Computed values

Compound	Symmetry	Case	lab value	Functional	Remark	Result
GeSb2Se4	I-4m2	-	-	r2SCAN	-	mass density 5.752 g cm⁻³; mean distance to the closest neighbouring atom 2.817 Å; unit cell dimension a 5.694 Å; cell length c 11.26 Å; mean radius of the first coordination shell around the selenium site 2.839 Å
CoGaGe	Pnma	-	-	BEEF-vdW	-	mean density of states in a window of roughly ±0.4 eV centred on EF 0.625 states/eV per atom
HgPbS2	P-4m2	-	-	HSE06	-	unit cell dimension a 4.401 Å; cell length c 6.324 Å; mass density 6.396 g cm⁻³; mean distance to the closest neighbouring atom 2.653 Å
SrCaO₂	P-3m1	P-3m1 site ordering, fraction of unlike pairs = 12%	-	MACE-MPA-0 (machine-learned potential)	-	E_form -2.85 eV per atom
C₂H₄N₂Se₂	P2₁/c	-	-	LDA	-	calculated direct band gap 1.682 eV
IrCuAl	Imma	-	-	MACE-MPA-0 (machine-learned potential)	without LO-TO splitting	highest optical phonon frequency at Γ 410 cm-1
TaNb₂As₃	Immm	at p = 3 GPa	-	r2SCAN	-	calculated band gap 0.00 eV
WNi₃	Pm-3n	-	-	LDA	-	calculated band gap 0.00 eV
Zr₄NO	I4₁md	-	-	HSE06	doubtful: it includes the strain energy of another functional's geometry	E_form -1.64 eV per atom
Cr2CN	Ama2	-	-	TPSS	doubtful: it includes the strain energy of another functional's geometry	ΔE vs. P-6m2 order 7.581 meV per atom
Pt5Cu7	Cm	-	-	MEAM (force field)	-	average volume per atom 13.3 Å3/atom
Ru₃Co₂Ni₅	R-3m	-	-	PBEsol	-	mean density of states in a window of roughly ±0.2 eV centred on EF 1.489 states/eV per atom; spin polarisation near the Fermi level -6.07 %; maximum atom-resolved spin moment 1.053 μB
MgHgPt₃Si	R3m	-	-	r2SCAN	-	mass density 14.10 g cm⁻³; mean distance to the closest neighbouring atom 2.568 Å; unit cell dimension a 5.501 Å; cell length c 11.30 Å; mean bond length between the Hg site and its 16 nearest neighbours 3.093 Å
BaFe2Si	P63/mmc	-	-	HISS	doubtful: the cell isn't fully relaxed	average volume per atom 22.9 Å3/atom
NbGaF₃	Pm-3m	-	-	HSE06	-	mean density of states in a window of roughly ±0.2 eV centred on EF 1.041 states/eV per atom
V₆Zn₂N	P4/mmm	-	-	SevenNet-0 (machine-learned potential)	-	E_form -0.34 eV per atom
TaW₇	C2/m	-	-	AM05	-	calculated band gap 0.00 eV
gamma''-NbNi3	I4/mmm	-1.5% biaxial strain in the (001) plane	-	TM	-	mean density of states in a window of roughly ±0.2 eV centred on EF 0.418 states/eV per atom; average Fermi velocity 4.009 10⁵ m/s
MoPt2-type VPt₂	-	-	formation enthalpy -111.6 kJ/mol (direct synthesis calorimetry at 1473 K)	BEEF-vdW	-	E_form -0.51 eV per atom
C₈H₅NiS₅	P2₁	-	-	r2SCAN+rVV10	-	magnetization M 0.05 μB per atom
BaAg₂CuF₈	I-4	at p = 15 GPa	-	vdW-DF-C09	doubtful: the run may have ended in a false, metastable or unconverged electronic or spin state	mean density of states in a window of roughly ±0.4 eV centred on EF 0.366 states/eV per atom; maximum atom-resolved spin moment 0.000 μB
scheelite-type HfGeO₄	-	(110) biaxial strain, ε = +2.4%	-	PBEsol	-	onset energy of strong light absorption (abs. coeff. 10/μm) 4.472 eV; R(589 nm) 14.83 %; index of refraction n for 589 nm light 2.252; 589 nm extinction coefficient 0.000; index of refraction n for 193 nm light 2.868; 193 nm extinction coefficient 0.928
NaMnAs	P4/nmm	at 4.5 GPa	NaMnAs (PbFCl type, P4/nmm) at ambient pressure: ordered moment 4.01 μB (for Mn, extrapolated to 0 K)	PBEsol	-	C13 49.35 GPa; C33 107.2 GPa; C44 31.13 GPa; maximum atom-resolved spin moment 1.623 μB; Poisson's ratio (Voigt–Reuss–Hill average) 0.302; polycrystalline longitudinal sound velocity 4.890 km s⁻¹
In₅GaSe₈	I-4	cell parameters taken from In₅GaS₈	-	PBEsol	-	mean density of states in a window of roughly ±0.4 eV centred on EF 0.200 states/eV per atom